MnFeB₈(110) (P2/m), 7.5 Å thick film by GGA-PBE => work function Φ 4.95 eV
LiPd₂Sn(110) (Fm3̄m), 4.4 Å thick film by r²SCAN (remark: doubtful) => work function Φ 4.09 eV
orthorhombic PtSi(100), 14.0 Å thick film by GGA-PBE => work function Φ 4.98 eV; vs measured: PtSi (Pnma): work function = 4.97 eV
body-centered cubic K(111), 21.2 Å thick film by revPBE => work function Φ 0.81 eV; vs measured: K (A2 (bcc), Im-3m): work function = 2.25 eV (photoelectric)
MnPTe₃, Si-on-P substitution in a sheet, 1 in every 6 substituted by GGA-PBEsol => work function Φ 4.44 eV
ThCu2, (10-11) film, about 10 Å thick, with Al for the outermost Cu by GGA-PBEsol => work function Φ 3.48 eV
Si₃C(112̄0) (R3m), 6.6 Å thick film by LDA => work function Φ 4.87 eV
C49 TiSi₂(100) (Cmcm), 3.5 Å thick film by GGA-PBE => work function Φ 4.40 eV; vs measured: TiSi2 (Fddd): work function = 4.53 eV (photoemission in ultrahigh vacuum)
NiFe(112̄0) (P6̄m2), 8.6 Å thick film by r²SCAN => work function Φ 4.16 eV
TaWN2 (P3m1), (11-20) surface, 9.1 Å film by r²SCAN => work function Φ 4.14 eV
FePd (P63/mmc), (10-10) surface, 9.3 Å film by LDA => work function Φ 5.15 eV
TaNbCN (Pmm2), (010) surface, 11.0 Å film by GGA-PBEsol => work function Φ 3.56 eV
C54 TiGe₂(010), 6.4 Å thick film by vdW-DF2 => work function Φ 4.60 eV
ZrTiSi2 (Pmn21), (100) surface, 3.7 Å film by LDA => work function Φ 4.25 eV
tetragonal MoSi₂(100), 6.4 Å thick film by LDA => work function Φ 5.02 eV; vs measured: MoSi2 (I4/mmm): work function = 4.5 eV (approximate mid-value of reported values)
dhcp Al(0001), 11.8 Å thick film by GGA-PBE => work function Φ 4.06 eV; vs measured: Al (Fm-3m): work function = 4.24 eV (298 K, contact potential difference)
ordered Hf₀.₅Ti₀.₅Si(100) (Pmn2₁), 5.5 Å thick film by GGA-PBE => work function Φ 3.93 eV
orthorhombic NiGe(010) (Pnma), 5.2 Å thick film by r²SCAN => work function Φ 4.57 eV
Ti₂ZrCN₂(110) (I4mm), 4.4 Å thick film by GGA-PBEsol => work function Φ 2.74 eV
collapsed tetragonal CaFe₂As₂(100) (I4/mmm), 7.9 Å thick film by optB88-vdW (remark: doubtful) => work function Φ 4.28 eV; vs measured: CaFe2As2 (122-type iron arsenide, I4/mmm): work function = 2.7 eV ((001) face, photoemission spectroscopy)
NaSn₂As₂(112̄0) (R3̄m), 6.1 Å thick film by GGA-PBEsol => work function Φ 4.41 eV
half-Heusler ZrPtSn(110), 9.1 Å thick film by GGA-PBE => work function Φ 4.02 eV
PdZn, film, in (101) orientation,, roughly 9 Å in thickness, outermost Zn sites occupied by Au by r²SCAN => work function Φ 5.20 eV
α-ZrSi (Pnma), (010) surface, 5.7 Å film by GGA-PBE => work function Φ 3.74 eV